BaSrZr2O6 in Pmm2
functional: MACE-MPA-0 (machine-learned potential)
lowest optical phonon at the zone centre (negative if imaginary): 54.56 cm⁻¹

As2Ga2InSb in P3m1
functional: DFT (PBEsol)
lattice constant a: 4.198 Å
lattice constant c: 10.43 Å
density: 5.485 g/cm³
mean distance to the nearest neighbour: 2.543 Å

CdSeTeZn in Pmm2, (100) biaxial strain, ε = -0.8%
functional: Stillinger-Weber (force field)
remark: without LO-TO splitting
top optical phonon: 302 cm⁻¹

cubic rubidium lead triiodide
functional: PET-OMat-S (machine-learned potential)
shear modulus (Hill average): 6.22 GPa
Young's modulus (Hill average): 16.32 GPa
elastic constant C11: 35.13 GPa
elastic constant C12: 4.23 GPa
elastic constant C44: 3.01 GPa
Poisson's ratio (Hill average): 0.313

Zn6S5Te in Cm, +2% uniaxial strain along [100]
functional: DFT (PBE)
volume: 22 Å³ per atom

GeSiC2 in P-6m2, +0.5% uniaxial strain along [0001]
functional: PBEsol+D3(BJ)-ATM
lowest optical phonon at the zone centre (negative if imaginary): 51.70 cm⁻¹
mean electronic relative permittivity: 9.822
long-wavelength refractive index (mean over directions): 3.134

STeTi in P3m1
functional: rev-vdW-DF2
density: 5.071 g/cm³
mean distance to the nearest neighbour: 2.601 Å
lattice constant a: 3.527 Å
lattice constant c: 12.61 Å
mean distance from the Ti site to its 6 nearest neighbours: 2.602 Å

Se4SnTi in P2/m
functional: optB88-vdW
lowest optical phonon at the zone centre (negative if imaginary): -35.76 cm⁻¹

CsLaTiNbO6 in F-43m
functional: DFT (PBEsol)
volume: 13 Å³ per atom

orthorhombic silicon diselenide, (100) biaxial strain, ε = +0.5%
functional: r2SCAN+D3(BJ)
hole mass (harmonic mean over directions): 1.302 m_e
energy relative to the unstrained cell: 0.231 meV/atom
mean in-plane stress, positive in tension: 0.297 GPa

Bi2FeO6Sc in R3, (0001) biaxial strain, ε = -1.2%
functional: DFT (PBEsol)
volume: 13 Å³ per atom

GaInO7Zn4 in P6_3/mmc
functional: DFT (PBE)
lattice constant a: 3.325 Å
lattice constant c: 33.30 Å
density: 5.814 g/cm³
mean distance to the nearest neighbour: 1.997 Å
shortest distance from O to its first shell of neighbours: 1.920 Å
longest distance from O to its first shell of neighbours: 2.212 Å
measured: a = 3.285, c = 32.906 Å (single crystal, single-crystal XRD)